Simulation summary

We ran r2SCAN on Fe7Ta6 μ phase and found that its net magnetic moment is 1.0 μB/atom.
We ran SevenNet-0 (machine-learned potential) on AgB (space group P63/mmc) and found that its volume is 13 Å³/atom.
When a Cd dopant on a Ga site (site 2 of 4) in trigonal Ga4N3P (space group #156) (1 in 16) is calculated with r2SCAN+rVV10 (remark: doubtful: it includes the strain energy of another functional's geometry), the substitution energy is 1.1 eV.
When hexagonal ZrMoN2 (zirconium molybdenum nitride) (space group #187) is calculated with r2SCAN, the formation energy is -1.0 eV/atom.
When a free-standing 2D crystal of 3R-niobium(IV) selenide (1 layer) is calculated with PBEsol, the density of states within about 0.2 eV of the Fermi level is 0.882 states/eV per atom.
We ran r2SCAN on a sheet of α-GeSe (space group Pnma) (1 layer) and found that its ionization energy is 4.6 eV. As measured, GeSe (orthorhombic (GeS-type, Pnma)) has an ionisation energy of 5.47 eV (photoemission).
We ran HSE06 on orthorhombic Sn2SiGeO8 (space group #71) and found that its calculated band gap is 3.0 eV.
When a neutral missing F atom in elpasolite (dipotassium sodium aluminum hexafluoride) (40-atom cell) is calculated with LDA, the net spin moment of the cell is 1 μB and the largest spin moment on one atom is 0.616 μB.
When a neutral C interstitial in hexagonal TaNb2N3 (tantalum niobium nitride) (space group #187) (24-atom cell) is calculated with PBEsol, the largest shift of a host atom is 0.700 Å.
When orthorhombic In4GaAs5 (indium gallium arsenide) (space group #44) is calculated with r2SCAN, the lattice constant a is 4.256 Å, the lattice constant b is 21.30 Å, the lattice constant c is 6.019 Å, the density is 5.500 g/cm³, the mean distance to the nearest neighbour is 2.569 Å and the mean distance from As to its 4 nearest neighbours is 2.609 Å.
When a Mn dopant on a Mo site (site 1 of 2) in hexagonal molybdenum mononitride (MoN) (space group #194) (1 in 16) is calculated with r2SCAN (remark: doubtful: it includes the strain energy of another functional's geometry), the substitution energy is 0.2 eV.
We ran PBE on a (001)-oriented scheelite-type barium tungsten oxide surface (12.9 Å film) and found that its mean distance to the nearest neighbour is 1.963 Å, its distance between the film's outermost nuclei is 11.53 Å and its shortest distance between two atoms is 1.786 Å.
We ran r2SCAN on a neutral Si-on-Ge antisite in Ti2SiGe (space group C2/m) (under +2.4% of biaxial strain in the (001) plane (on the ordered crystal's own axes), 36-atom cell) and found that its density of states within about 0.4 eV of the Fermi level is 0.547 states/eV per atom.
When the (10-10) face of rhombohedral nickel monoaluminide (NiAl) (space group #166) (4.7 Å film) is calculated with PBEsol, the density of states within about 0.2 eV of the Fermi level is 0.619 states/eV per atom.
When a free-standing 2D crystal of hexagonal Hg3AsSe3SI (space group #186) (3 layers) is calculated with PBE+D3(BJ) (remark: doubtful), the electron affinity is 4.0 eV.
We ran r2SCAN on the (11-20) face of hexagonal AlCu intermetallic (space group #187) (8.3 Å film) and found that its work function is 4.2 eV.
When a sheet of PbSnO2 (space group Pmm2) (2 layers) is calculated with rVV10 (remark: doubtful), the ionization energy is 4.6 eV.
We ran PBEsol on tetragonal Pb2HfTiO6 (lead hafnium titanium oxide) (space group #123) and found that its volume is 13 Å³/atom.
We ran PBE on the (100) face of monoclinic PdNi intermetallic (space group #12) (13.0 Å film) and found that its mean distance to the nearest neighbour is 2.539 Å, its distance between the film's outermost nuclei is 11.01 Å and its shortest distance between two atoms is 2.456 Å.
When β-GaAlO3 is calculated with PBE, the volume is 10 Å³/atom.
When a Bi dopant on a Te site in trigonal Cd2SeTe (space group #156) (1 in 9) is calculated with PBEsol (remark: doubtful: it includes the strain energy of another functional's geometry), the substitution energy is 1.8 eV.
When the (100) face of orthorhombic WHfO4 (tungsten hafnium oxide) (space group #31) (4.6 Å film) is calculated with PBE, the electron affinity is 2.7 eV.
We ran PW91 on SnPb2S3 (space group Immm) and found that its volume is 26 Å³/atom.
We ran PBE on a (110)-oriented zinc-blende mercury(II) selenide surface (4.4 Å film) and found that its surface energy is 0.1 J/m2.
We ran PBE on the (10-10) face of hexagonal WAl5 intermetallic (space group #182) (12.6 Å film) (remark: doubtful: it includes the strain energy of another functional's geometry) and found that its surface energy is 2.0 J/m2.
When a free-standing 2D crystal of GaIn5Te2Se4 is calculated with LAK, the electron affinity is 3.9 eV.
When the (010) face of orthorhombic Ba2PdO3 (barium palladium oxide) (space group #71) (4.1 Å film) is calculated with PBE, the mean distance to the nearest neighbour is 2.202 Å, the distance between the film's outermost nuclei is 2.926 Å and the shortest distance between two atoms is 1.990 Å.
We ran PBE on C substituting for N in Ti2InN (space group P63/mmc) (1 in 8) (remark: doubtful: it includes the strain energy of another functional's geometry) and found that its substitution energy is 1.6 eV.
We ran LDA on the (10-10) face of trigonal Cu2Al3 intermetallic (space group #164) (3.6 Å film) (remark: doubtful: it includes the strain energy of another functional's geometry) and found that its surface energy is 1.8 J/m2.
When orthorhombic PtNi2 intermetallic (space group #71) is calculated with PBE, the volume is 13 Å³/atom.
We ran r2SCAN on the (110) face of orthorhombic PdNiSi2 (palladium nickel silicide) (space group #25) (9.1 Å film) and found that its density of states within about 0.2 eV of the Fermi level is 0.240 states/eV per atom.
When the (11-20) face of rhombohedral Ga3Al2Sb5 (gallium aluminum antimonide) (space group #160) (6.6 Å film) is calculated with LDA, the ionization energy is 4.9 eV.